Simulation summary

Formula & Space group & System & Functional & Remark & Result & measured \\
\hline
TiVB$_{2}$ & Pmc2$_{1}$, #26 & 1 + 1 superlattice & WC & - & electronic DOS in a window of about ±0.4 eV centered on the Fermi energy 0.434 states/eV per atom & - \\
Ti$_{3}$Nb & Pmmn, #59 & - & DFT (PBEsol) & - & electronic DOS in a window of about ±0.4 eV centered on the Fermi energy 1.344 states/eV per atom & - \\
TaRhCoCd & I-4m2, #119 & - & WC & - & formation energy -0.1 eV per atom & - \\
NiAs-type MgTe & P6$_{3}$/mmc, #194 & - & HSE06 hybrid DFT & - & mean atomic volume 26 A^3/atom & MgTe (P63mc): volume 32.42 Å³/atom (diffraction) \\
CaMg2Se3 & P-3m1 & - & DFT-LDA & - & electron band mass 0.36 m₀ & - \\
TiNbMoCu & Pmmm & 1 + 1 superlattice & r2SCAN meta-GGA & - & D$_{calc}$ 8.057 g/cm3; mean nearest-neighbour (NN) spacing 2.697 Å; lattice parameter a 3.230 Å; b-axis length 5.939 Å; lattice parameter c 6.452 Å; mean Ti–neighbor distance (14 nearest neighbors) 2.883 Å & - \\
Sn$_{3}$Ge$_{3}$S$_{2}$Se$_{2}$Te$_{2}$ & Pmm2, #25 & 1 + 1 superlattice & DFT (PBEsol) & - & formation energy -0.2 eV per atom & - \\
Ca$_{2}$Ir$_{2}$In & Immm, #71 & - & SCAN & - & electronic DOS in a window of about ±0.4 eV centered on the Fermi energy 0.471 states/eV per atom & - \\
Mn4Fe2AlGa & Pmmm & 1 + 1 superlattice & PET-OMat-S (machine-learned potential) & - & mean atomic volume 12 A^3/atom & - \\
SrY$_{2}$Se$_{2}$S$_{2}$ & P2/m, #10 & 1 + 1 superlattice & vdW-DF3-opt2 & doubtful & harmonic mean of the directional hole effective masses 0.543 m₀ & - \\
BaSrAu2As2 & P-3m1 & 1 + 1 superlattice & AM05 & - & formation energy -0.9 eV per atom & - \\
Cu$_{6}$TiIn & P2$_{1}$/m, #11 & 2 + 2 superlattice & PET-OMAD-S (machine-learned potential) & - & K$_{0}$ 134 GPa & - \\
epsilon-TaN & P-62m, #189 & - & r2SCAN meta-GGA & - & lattice parameter a 5.208 Å; lattice parameter c 2.915 Å; D$_{calc}$ 14.18 g/cm3; mean nearest-neighbour (NN) spacing 2.085 Å; mean Ta–neighbor distance (3 nearest neighbors) 2.126 Å & a = 5.191, c = 2.906 Å (ε, hexagonal), density 14.1 g/cm³ (hexagonal, directly measured, not X-ray density) \\
Fe$_{3}$CoPdPt & P2/m, #10 & 2 + 2 superlattice & vdW-DF2 & - & net spin moment 1.7 Bohr magnetons per atom & - \\
Ta$_{5}$Cu & P4/mmm, #123 & - & DFT (PBEsol) & - & electronic DOS in a window of about ±0.4 eV centered on the Fermi energy 0.996 states/eV per atom & - \\
ScCo$_{2}$Al$_{2}$ & I4/mmm, #139 & - & DFT-LDA & - & electronic DOS in a window of about ±0.4 eV centered on the Fermi energy 0.680 states/eV per atom & - \\
CoNiInBi & Pmn21 & - & vdW-DF-C09 & - & mean atomic volume 18 A^3/atom & - \\
CoCu2 & Cmcm & - & DFT (PBEsol) & - & mean atomic volume 11 A^3/atom & - \\
AlSiSb & P3m1, #156 & - & r2SCAN meta-GGA & - & harmonic mean of the directional hole effective masses 0.205 m₀ & - \\
MnMoCo$_{2}$Ni$_{4}$ & P4/mmm, #123 & 1 + 1 superlattice & DFT (PBEsol) & - & D$_{calc}$ 9.485 g/cm3; mean nearest-neighbour (NN) spacing 2.469 Å; lattice parameter a 3.492 Å; lattice parameter c 7.230 Å; mean Mn–neighbor distance (12 nearest neighbors) 2.491 Å; mean Mo–neighbor distance (12 nearest neighbors) 2.505 Å & - \\
NbRuCoAl & F-43m, #216 & - & r2SCAN meta-GGA & - & formation energy -0.5 eV per atom & - \\
Ge4SeSTe2 & Pm & 1 + 1 superlattice & LAK & doubtful: the gap is so narrow that the bands may be inverted & harmonic mean of the directional hole effective masses 0.280 m₀ & - \\
Co$_{4}$Pt$_{2}$Cu$_{3}$Ni$_{3}$ & Pmm2, #25 & 1 + 1 superlattice & DFT (PBEsol) & - & calculated bandgap 0.0 eV & - \\
NaLiB$_{2}$C$_{2}$ & P-3m1, #164 & 1 + 1 superlattice & GW (G₀W₀@PBE) & - & calculated bandgap 1.8 eV & - \\